At the MS-PBEl level, the Pd₆Pt₂V (100) surface in Fmmm, orthorhombic (d_slab = 5.8 Å) (remark: doubtful: it includes the strain energy of another functional's geometry) shows a surface energy σ of 1.95 J/m².
According to HSE06, Co replacing Sn in SnTi₂ in P6₃/mmc, hexagonal (on 1 of 12 sublattice sites) (remark: doubtful: it includes the strain energy of another functional's geometry) has a substitution energy E_sub of 1.69 eV.
According to TM, the Rh₂SiTi (100) surface in I4/mmm, tetragonal (d_slab = 7.8 Å) (remark: doubtful: it includes the strain energy of another functional's geometry) has a surface energy σ of 2.66 J/m².
At the HSE06 level, the Au₂BaBiIn (100) surface in I4̄m2, tetragonal (d_slab = 9.4 Å) shows a calculated band-gap energy of 0.00 eV.
At the HSE06 level, the C₂HfN₂Nb₃ (010) surface in Cm, monoclinic (d_slab = 4.6 Å) shows a calculated band-gap energy of 0.00 eV.
At the HSE06 level, Cs₃FH₂ in Immm, orthorhombic shows a calculated minimum direct energy gap of 3.827 eV.
According to r2SCAN+SOC, Ga replacing Sn (8-fold site) in BaPtSn₃ in I4mm, tetragonal (on 1 of 15 sublattice sites) (remark: doubtful: it includes the strain energy of another functional's geometry) has a substitution energy E_sub of 0.08 eV.
According to HSE06, the Fe₄Ni₅ (100) surface in I4/mmm, tetragonal (d_slab = 11.3 Å) has a WF of 4.10 eV.
According to HSE06, the O₄PbZr (100) surface in I4₁md, tetragonal (d_slab = 10.4 Å) has an electron affinity (EA) of 6.07 eV.
At the HISS level, the Br₃LiSn (112̄0) surface in R3c, rhombohedral (d_slab = 7.2 Å) shows an ionisation energy of 6.94 eV.
At the PBEsol level, a (100) slab of Au₂CaSi₂ (thickness ≈ 11 Å, Ni substituted for the outermost Au) shows a mean nearest-neighbour distance of 2.512 Å, a distance between the outermost atomic planes of 8.670 Å and a minimum distance d_min from a substitution site to any atom in the rest of the slab of 2.303 Å.
At the SevenNet-l3i5 (machine-learned potential) level, the PtSrZn (010) surface in Pnma, orthorhombic (d_slab = 4.4 Å) shows a surface energy σ of 0.43 J/m².
At the HSE06 level, a neutral Cs self-interstitial in CsCuSe in Cmcm, orthorhombic (cell size N_atoms = 36) shows a calculated max. energy gap near EF of 2.305 eV, a net spin magnetization integrated over the cell of 1 μB and a maximum atom-resolved spin moment of 0.014 μB.
According to HSE06, Ta replacing Cu (site 2 of 2) in famatinite-type Cu₃SbSe₄ (on 1 of 12 sublattice sites) has an average DOS within approximately ±0.4 eV of the Fermi level of 0.246 states/eV per atom.
At the SCAN+rVV10 level, the (010) surface of MgTe in Pmmn (7.0 Å film) shows a calculated minimum direct energy gap of 2.618 eV. In experiments on bulk MgTe (F-43m), the band gap is 3.6 eV.
At the r2SCAN level, a neutral vacant Ti site in RhRuTi₂ in Fm3̄m, cubic (cell size N_atoms = 32) (remark: doubtful) shows an average DOS within approximately ±0.4 eV of the Fermi level of 0.773 states/eV per atom.